- MnCo4Pt3 (R-3m, #166): r²SCAN bulk modulus 194 GPa
- Ti29TaN31 (P3m1, #156): r²SCAN bulk modulus 295 GPa
- CuTi4Te8 (P3m1, #156): r²SCAN bulk modulus 32 GPa
- PtTlPb (P4/mbm, #127): r2SCAN+rVV10 bulk modulus 85 GPa
- Nb2CoOsSn2 (I-42d): r²SCAN bulk modulus 160 GPa
- YGaI (P-3m1, #164): r2SCAN+D4 bulk modulus 30 GPa
- Mo4Sb2O17 (P-1): r²SCAN bulk modulus 58 GPa
- PdAl2Br8 (C2/m, #12): r2SCAN+rVV10 bulk modulus 11 GPa
- Zr36SiO36 (Cm): PBEsol bulk modulus 208 GPa
- ScCo2Sb (Fm-3m, #225): r²SCAN bulk modulus 147 GPa
- Sr4Be4Ge19 (I-43m, #217): r²SCAN bulk modulus 67 GPa
- HfAl2Ge (I4/mmm): PBEsol bulk modulus 116 GPa
- Cr2TiO5 (C2/c, #15): r2SCAN+U bulk modulus 204 GPa
- ZrTa5C6 (C2/m, #12): r²SCAN bulk modulus 321 GPa
- Al24SnGe4TcO48 (C2/m, #12): r²SCAN bulk modulus 189 GPa
- Ni17Rh2O20 (P-1): r²SCAN bulk modulus 207 GPa
- Rb3NdSb2O6 (P-3m1, #164): r²SCAN bulk modulus 39 GPa
- Ba4CuZn3Si19 (R3c): r²SCAN bulk modulus 73 GPa
- indium(III) selenide (Cmc2_1, #36): r2SCAN+rVV10 bulk modulus 35 GPa; vs expt.: In2Se3 (beta' (monoclinic, layered), C2/m): bulk modulus 41.7 GPa (powder, synchrotron XRD in diamond anvil cell)
- GaSnI3 (R-3): r2SCAN+rVV10 bulk modulus 16 GPa
- TlAgZnGeS4 (I-4, #82): r2SCAN+rVV10 bulk modulus 49 GPa
- Na2Ti5O10 (P2/m): r²SCAN bulk modulus 128 GPa
- Zr2Ta2W3O2 (I4/mmm, #139): r2SCAN+rVV10 bulk modulus 250 GPa
- CoGaAl2 (Cmcm, #63): r²SCAN bulk modulus 120 GPa